Simulation summary

With GGA-PBE, we obtain for As incorporated on the S sublattice (next to 1 Sn and 2 Ti) in a sheet of titanium tin sulfide TiSnS4 (under -3% of biaxial strain in its plane, 1 in 24) a lattice constant a of 3.446 Å, a lattice constant b of 6.117 Å, a height between the outermost atoms of 3.530 Å, a mean distance from the doped site to its 3 nearest neighbours of 2.535 Å and a change in area per atom of 0.000 %.
Calculations on Te incorporated on the As sublattice in ordered NbAs0.25P0.75 [Pmm2] (1 in 4) with GGA-PBE yield a lattice constant a of 3.374 Å, a lattice constant b of 3.401 Å, a lattice constant c of 11.58 Å, a mean distance from the doped site to its 6 nearest neighbours of 2.704 Å and a change in volume per atom of 1.336 %.
Calculations on ordered Sn0.5Si0.5O2 [P2_1/c] with GGA-PBEsol yield a lattice constant a of 5.277 Å, a lattice constant b of 4.550 Å, a lattice constant c of 5.287 Å, a density of 5.925 g/cm³, a mean distance to the nearest neighbour of 1.822 Å and a β of the conventional cell of 111.5 °.
With r²SCAN, we obtain for P substituting for S (next to 1 Mg and 3 Zn) in Mg2CdZnS4 [R3m] (1 in 16) a lattice constant a of 4.007 Å, a lattice constant c of 38.99 Å, a mean distance from the doped site to its 4 nearest neighbours of 2.443 Å and a change in volume per atom of 0.447 %.
With GGA-PBE, we obtain for Zn incorporated on the B sublattice in In2BAs3 [P3m1] (under +3% of biaxial strain in the (0001) plane (on the ordered crystal's own axes), 1 in 4) a lattice constant a of 4.190 Å.
With r²SCAN, we obtain for Ga incorporated on the Al sublattice (site 2 of 3) in D023 ZrAl3 (4.17% Ga) a lattice constant a of 3.993 Å, a lattice constant c of 17.24 Å, a mean distance from the doped site to its 12 nearest neighbours of 2.929 Å and a change in volume per atom of -0.097 %.
Calculations on AgCu2AuSn2 [I4mm] with GGA-PBEsol yield a lattice constant a of 4.114 Å, a lattice constant c of 12.62 Å, a density of 10.41 g/cm³, a mean distance to the nearest neighbour of 2.670 Å and a shortest distance between two atoms of 2.626 Å.
With r²SCAN, we obtain for fcc Sc a lattice constant a of 4.651 Å, a density of 2.967 g/cm³, a mean distance to the nearest neighbour of 3.289 Å and a shortest distance between two atoms of 3.289 Å. In experiments on it, a = 4.541 Å (diffraction). In experiments on Sc (hex, P63/mmc), the density is 2.99 g/cm³.
Calculations on Mn substituting for Mo in TaMo [Cmmm] (6.25% Mn) with GGA-PBE yield a lattice constant a of 3.219 Å, a lattice constant b of 4.658 Å, a lattice constant c of 4.459 Å, a mean distance from the doped site to its 8 nearest neighbours of 2.760 Å and a change in volume per atom of -0.825 %.
Calculations on the zirconium molybdenum nitride ZrMoN2 [P-6m2] with r²SCAN yield a lattice constant a of 2.977 Å and a lattice constant c of 5.707 Å.
Calculations on Al6N5P [P3m1] with GGA-PBEsol yield a lattice constant a of 3.203 Å and a lattice constant c of 15.86 Å.
With GGA-PBE, we obtain for MnP-type CrP [Pnma] a lattice constant a of 5.330 Å, a lattice constant b of 3.061 Å, a lattice constant c of 5.940 Å, a density of 5.688 g/cm³, a mean distance to the nearest neighbour of 2.304 Å and a shortest distance between two atoms of 2.304 Å. As measured, CrP (Pnma) has a = 5.36, b = 3.11, c = 6.02 Å (on the paper's own axes) and a density of 5.49 g/cm³ (X-ray).
With PBE+D3(BJ), we obtain for C incorporated on the N sublattice in GaBNP [P-6m2] (1 in 9) a lattice constant a of 3.210 Å, a lattice constant c of 6.692 Å, a mean distance from the doped site to its 3 nearest neighbours of 1.902 Å and a change in volume per atom of 0.280 %.
Calculations on ordered NiGe0.5Si0.5 [P2_1] with GGA-PBEsol yield a lattice constant a of 4.584 Å, a lattice constant b of 4.520 Å, a lattice constant c of 4.600 Å, a density of 7.601 g/cm³, a mean distance to the nearest neighbour of 2.360 Å and a β of the conventional cell of 91.37 °.
Calculations on Cd incorporated on the Na sublattice in sodium beryllium arsenide NaBeAs [P6_3/mmc] (12.5% Cd) with GGA-PBEsol yield a lattice constant a of 3.809 Å, a lattice constant c of 8.832 Å, a mean distance from the doped site to its 12 nearest neighbours of 3.096 Å and a change in volume per atom of -0.537 %.
Calculations on the lithium bismuth chloride LiBiCl4 [C2/m] with PBE+D3(BJ) yield a lattice constant a of 11.96 Å, a lattice constant b of 3.926 Å, a lattice constant c of 6.639 Å, a density of 3.867 g/cm³, a mean distance to the nearest neighbour of 2.629 Å and a β of the conventional cell of 99.67 °.